Computed values

- monoclinic K1 Se4 Te1 Tl1 (#8), +0.8% biaxial strain in the (001) plane: HLE16 computed smallest direct gap 1.373 eV
- orthorhombic niobium vanadium oxide NbVO5 (#31): rVV10 incompressibility 121 GPa
- Ti6Ga2O (Fm-3m): GGA-PBEsol speed of sound (longitudinal, polycrystalline) 6.314 km/s, v_t (polycrystal) 3.211 km/s, θ_D^el 440.5 K
- tetragonal B1 Ca1 N2 Na1 (#119): GGA-PBEsol mean atomic volume 18 Å^3/atom
- orthorhombic Ba2SiO4 (Pnma): GGA-PBEsol mean atomic volume 16 Å^3/atom; vs experiment: volume = 15.84 Å³/atom (diffraction)
- rhombohedral sodium lanthanum thallium iodide Na2LaTlI6 (#146), at 2 GPa: HSE computed bandgap 3.7 eV
- tetragonal barium silver selenide BaAg2Se2 (#139): r²SCAN Hill-averaged shear modulus G_H 20.66 GPa, Young's modulus E in the Hill approximation 54.83 GPa, single-crystal elastic constant C11 92.27 GPa, single-crystal elastic constant C12 28.71 GPa, single-crystal elastic constant C13 36.62 GPa
- monoclinic sodium metaborate (#9): MGGAC computed bandgap 5.1 eV
- TiNb3 (Fm-3m): LDA incompressibility 170 GPa
- orthorhombic lead cadmium telluride PbCdTe2 (#26): r²SCAN m_e* 0.44 mₑ
- BaNa2HfSe3S (Cm): MACE-MPA-0 (machine-learned potential) Hill-averaged shear modulus G_H 10.05 GPa, Young's modulus E in the Hill approximation 26.30 GPa, Poisson's ratio (Hill) 0.308, speed of sound (longitudinal, polycrystalline) 2.804 km/s, v_t (polycrystal) 1.476 km/s, θ_D^el 161.1 K
- rhombohedral C6 Mg1 N6 O6 Pb2 (#148), on the lattice of Ba2MgN6C6O6: HSE lowest Γ-point phonon frequency excluding acoustic modes (imaginary reported as negative) 16.81 cm⁻¹
- orthorhombic Ni-Pt-Cu-Al compound NiPtCuAl (#47), on the lattice of AgPtCuAl: GGA-PBEsol lowest Γ-point phonon frequency excluding acoustic modes (imaginary reported as negative) 92.15 cm⁻¹
- tetragonal Al1 As2 B1 (#115), +1% biaxial strain in the (001) plane, other dimensions held: RS-DDH computed smallest direct gap 1.278 eV
- hexagonal Ti-Rh-Pt compound TiRhPt (#194): r²SCAN ρ_ab (phonon-limited, 300 K) 58.36 micro-ohm cm, c-axis ρ_e-ph at 300 K 30.23 micro-ohm cm, electron-phonon coupling constant λ 0.507, mean free path l_e of conduction electrons at 300 K 3.787 nm
- hexagonal rubidium copper telluride RbCuTe (#194): GGA-PBEsol ΔE_f -0.5 eV/atom